First-principles data

We ran DFT-r2SCAN on triclinic NaLuAu2Cl6 in P-1, #2 and found that its formation enthalpy is -1.5 eV/atom.

We ran DFT-HSE06 on tetragonal BaMn2Sb2 in I4/mmm, #139 and found that its computed smallest direct band-gap energy Eg,dir is 1.08 eV. In the lab, it shows a band gap of 0.41 eV (tetragonal ThCr2Si2-type, four-probe electrical resistivity).

When tetragonal RbNbO3 in I4/mmm, #139 (no spin) is calculated with DFT-r2SCAN, the average volume per atom is 34 Å^3/atom. As measured, RbNbO3 (P-1) has a volume of 17.27 Å³/atom (diffraction).

When tetragonal MnNi3Be4 in I4/mmm, #139 is calculated with DFT-PBEsol, the crystallographic density Dx is 6.27 g/cm³ and the N(EF) is 0.44 per eV per atom.

When hexagonal Na4Mn3Si2O9 in P-62m, #189 is calculated with r2SCAN+U, the computed band-gap energy is 1.2 eV.

We ran DFT-r2SCAN on hexagonal KMn2H5 in P-62m, #189 and found that its largest local moment is 3.43 μB, its μ_0M_s is 0.00 T and its energy gain of the FM state over the most stable alternative spin configuration is -115 meV per magnetic atom.

When cubic AcN in Fm-3m, #225 is calculated with optB88-vdW, the computed band-gap energy is 0.0 eV.

We ran DFT-r2SCAN on rhombohedral HfOS in R-3m, #166 and found that its formation enthalpy is -2.7 eV/atom.

When orthorhombic Ce3Al2Si4 in Amm2, #38 is calculated with DFT-PBE, the formation enthalpy is -0.6 eV/atom.

When CdMnV2O6 in Amm2 is calculated with r2SCAN+U, the crystallographic density Dx is 3.91 g/cm³.

We ran r2SCAN+D4 on orthorhombic LuO(NO3) in Pcca, #54 and found that its average volume per atom is 11 Å^3/atom.

When monoclinic CaHBO3 in P21, #4 is calculated with DFT-HSE06, the computed band-gap energy is 6.4 eV.

We ran DFT-r2SCAN on NaLiTa2O6 in R3 (no spin) and found that its B0 is 89 GPa.

When cubic ZrIr3B in Pm-3m, #221 is calculated with DFT-PBE, the crystallographic density Dx is 15.52 g/cm³, the cohesion energy is 7.47 eV/atom and the N(EF) is 0.08 per eV per atom.

When orthorhombic Ba2VSi2O7Te in Pba2, #32 is calculated with r2SCAN+U, the shear modulus G is 50 GPa and the Young's modulus of elasticity is 126 GPa.

We ran DFT-PBE on tetragonal PaCoSbAs in P4/nmm, #129 and found that its magnetic moment per atom is 0.0 Bohr magnetons per atom.

We ran DFT-PBE on tetragonal Li4LaMg4Al4 in I4/mmm, #139 and found that its average volume per atom is 20 Å^3/atom.

When hexagonal V2AlB6 in P6/mmm, #191 is calculated with DFT-PBE, the average volume per atom is 8 Å^3/atom.

We ran DFT-PBE on orthorhombic PdSi and found that its average volume per atom is 15 Å^3/atom. When it is measured, the volume is 14.65 Å³/atom (diffraction).

We ran DFT-r2SCAN on monoclinic LuHf2TaO8 in C2, #5 and found that its electronic dielectric permittivity εel (r2SCAN meta-GGA) is 4.63.

When α-FeSO4 in Cmcm, #63 is calculated with DFT-PBE, the largest local moment is 3.31 μB, the μ_0M_s is 0.00 T and the energy gain of the FM state over the most stable alternative spin configuration is -17 meV per magnetic atom. Measurements on FeSO4 (Cmcm) find an ordered moment of 4.1 μB (CrVO4 type, for Fe).

We ran DFT-r2SCAN on tetragonal KLa4BiSe8 in I-4, #82 and found that its average volume per atom is 27 Å^3/atom.

When trigonal CuB9N9I in P3, #143 is calculated with r2SCAN+rVV10, the crystallographic density Dx is 3.10 g/cm³, the ΔE vs. competing phases is 19 meV atom⁻¹ and the cohesion energy is 6.54 eV/atom.

When CuAlSi2P4 in I-42m is calculated with r2SCAN+rVV10, the crystallographic density Dx is 3.06 g/cm³, the ΔE vs. competing phases is 20 meV atom⁻¹ and the cohesion energy is 4.33 eV/atom.